Simulation summary

Within PBEsol, SrFeSb2O6 (R3) (remark: without LO-TO splitting) is found to have a highest-frequency Γ mode without LO–TO splitting of 593 cm^-1.
Within PET-OMat-S (machine-learned potential), MgCoPb (P4/nmm) is found to have a C44 of 1.76 GPa and a Poisson's ratio from the Hill-averaged bulk and shear moduli of 0.378.
Pb2SeTe (Pmn21) (on the lattice of Sn2SeTe) was studied in rev-vdW-DF2 (remark: doubtful: the gap is so narrow that the bands may be crossed or inverted), where its calculated minimum direct energy gap equals 0.160 eV. Experimentally, unstrained PbSe0.5Te0.5 (alloy, Fm-3m) has a band gap of 0.3 eV (300 K, optical gap).
C10H8BrN3O2 (P21/m) (-1% biaxial strain in the (001) plane) was studied in rVV10 (remark: doubtful), where its electron effective mass equals 7.21 mₑ.